Simulation summary

ScTaSbP in P-6m2 (+1.2% uniaxial strain along [1-100]) was studied in PET-OMat-S (machine-learned potential), where its elastic strain energy equals 0.690 meV per atom and its uniaxial normal stress (compression negative) equals 0.921 GPa.
Within bond-order (force field), Cd2SeTe in P3m1 is found to have a relative total energy (P-4m2 phase taken as zero) of 9.21 meV per atom.
Within MS2, RhLaGe3 in I4mm (+1% biaxial strain in the (001) plane) is found to have a DOS near EF (about ±0.2 eV) of 0.347 states/eV per atom.
Within DFT-PBEsol, VOTe in Pmn2_1 is found to have a formation energy from the elements of -1.11 eV per atom.
Within hybrid DFT (HSE06), CuCr2S2Te2 in Cm is found to have a max. atomic spin moment ms of 3.219 μB.
Within DFT-PBE, Zr3HfO8 in C222 is found to have a lattice parameter a of 5.697 angstrom, a b lattice parameter of 10.73 angstrom, a unit-cell parameter c of 5.697 angstrom, a density of 5.532 g/cm^3, a mean nearest-neighbour distance of 2.079 angstrom and a shortest Hf nearest-neighbour distance of 2.075 angstrom.
Within DFT (r2SCAN), Nb2Ru4CuAl3 in Amm2 (-1.6% biaxial strain in the (010) plane) is found to have a longest center-to-vertex distance in the Ru coordination polyhedron of 3.117 angstrom and an out-of-plane strain ε⊥ for the (010) orientation of 1.424 %.
TiPt in R-3m was studied in WC, where its DOS near EF (about ±0.2 eV) equals 1.342 states/eV per atom and its mean Fermi velocity ⟨vF⟩ equals 3.319 10⁵ m/s.
Within DFT (r2SCAN), L10 PdMn (remark: not the ground state; doubtful) is found to have a DOS near EF (about ±0.2 eV) of 0.278 states/eV per atom.
Within DFT (LDA), NbTi2YO8 in I-4 is found to have an average volume per atom of 10.5 Å³/atom.
Within PBEsol0, SnGeSe2 in Pm (+2.4% shear strain between [001] and [010]) (remark: doubtful: the step to a band edge, which was taken from another method's bands, may not hold here) is found to have a computed Eg (direct) of 1.074 eV.
Within B3LYP, S in P3_221 (at 1.5 GPa) is found to have a computed electronic band gap of 2.83 eV. In experiments on S (Fddd) at ambient pressure, the band gap is 2.6 eV (300 K).
Within rev-vdW-DF2, omega-Nb in P6/mmm (remark: doubtful: the average over energy may be far from the value at the Fermi level itself, and can even change the other way) is found to have a DOS near EF (about ±0.2 eV) of 0.959 states/eV per atom.
AlGaN2 in P3m1 was studied in DFT-PBE, where its mh* (harmonic average over directions) equals 0.657 m_e.
Within rVV10, AlBNSb in P-6m2 is found to have a lowest optical-branch frequency at the BZ center (negative for an imaginary mode) of -222.5 cm-1.
GaIn2P2As in P3m1 was studied in DFT (LDA), where its average volume per atom equals 24.0 Å³/atom.
Within DFT-PBEsol, Li2Pt in P6/mmm is found to have a product of resistivity and electron mean free path in the ab plane of 25.33 10⁻¹⁶ Ω m² and a ρ × λ parallel to the c axis of 6.648 10⁻¹⁶ Ω m².
TaAlSr4O8 in C2/m was studied in DFT-PBE, where its formation energy from the elements equals -2.96 eV per atom.
Within vdW-DF, VCdO3 in Cmcm is found to have a max. atomic spin moment ms of 0.977 μB.
Within DFT-PBE, fcc Co is found to have a c12 of 184.8 GPa, a c44 of 144.0 GPa, a max. atomic spin moment ms of 1.687 μB, a Poisson's ratio (Voigt–Reuss–Hill average) of 0.305, an aggregate compressional wave velocity VP of 6.302 km s⁻¹ and a transverse wave speed cT in a polycrystalline solid of 3.336 km s⁻¹. Experimentally, Co (Fm-3m) has a C12 of 160 GPa (298 K), a C44 of 92 GPa (298 K) and a Poisson's ratio of 0.337 (β (fcc), 298 K). Experimentally, Co (P63/mmc) has a longitudinal speed of sound of 5.88 km/s (293 K) and a transverse speed of sound of 3.049 km/s (298 K). Experimentally, Co (cubic close-packed (fcc), nanocrystalline, Fm-3m) has an ordered moment of 1.8 μB (film, 21.6 nm, for Co, 300 K, SQUID magnetometry).
Within WC, MgCaNCl in I-4m2 is found to have a computed Eg (direct) of 1.424 eV.
GeSiO4 in Cmmm (-1.5% biaxial strain in the (001) plane) was studied in DFT-PBE, where its elastic strain energy equals 5.612 meV per atom and its avg. in-plane stress (+ = tension) equals -6.644 GPa.
brownmillerite-type In2Sr2O5 (+1.6% uniaxial strain along [100], other dimensions held) was studied in DFT-PBE, where its conduction-band effective mass equals 0.27 m_e.
cotunnite-type SrH2 in Pnma (-2.4% biaxial strain in the (001) plane) was studied in WC, where its mh* (harmonic average over directions) equals 2.086 m_e, its elastic strain energy equals 4.197 meV per atom and its avg. in-plane stress (+ = tension) equals -2.034 GPa.
Within r2SCAN+rVV10, PtZrSe4 in P2/m (+3.38% shear strain between [001] and [010]) is found to have an elastic strain energy of 2.553 meV per atom and a shear stress component of 1.032 GPa.
CuSbBr4 in P2/m (at 1 GPa) was studied in SevenNet-l3i5 (machine-learned potential), where its average volume per atom equals 29.4 Å³/atom.
Within LDA (VWN), PrKH2 in P-3m1 (at 1.5 GPa) is found to have a DOS near EF (about ±0.2 eV) of 2.506 states/eV per atom, a mean Fermi velocity ⟨vF⟩ of 0.803 10⁵ m/s, a spin polarisation near the Fermi level of 80.47 % and a max. atomic spin moment ms of 2.213 μB.
Within DFT-PBEsol, beta-Si3N4 is found to have an average volume per atom of 10.5 Å³/atom. In the lab, it shows a volume of 10.39 Å³/atom (150 K, diffraction).
Within DFT-PBEsol, TiZr2HfO8 in Cmm2 (+1.6% biaxial strain in the (001) plane) is found to have an average volume per atom of 12.3 Å³/atom.
Within PET-OMat-S (machine-learned potential), ZnAu3 in R-3m (remark: without LO-TO splitting) is found to have an ω_max(Γ) of 193 cm-1.
Within DFT-PBE, a 2D sheet of ScBi2SbSe2Te4 (+3% biaxial strain in its plane) (remark: doubtful) is found to have an E_vac − E_CBM of 4.79 eV.
Ni2Pd3PtFe2 in Amm2 (+1.2% uniaxial strain along [010]) was studied in EAM (force field), where its average volume per atom equals 13.1 Å³/atom.